Computed values

SevenNet-l3i5 (machine-learned potential) run on brookite TiO2 finished: volume = 11.0 Å³ per atom [experiment: volume = 10.72 Å³/atom (diffraction)]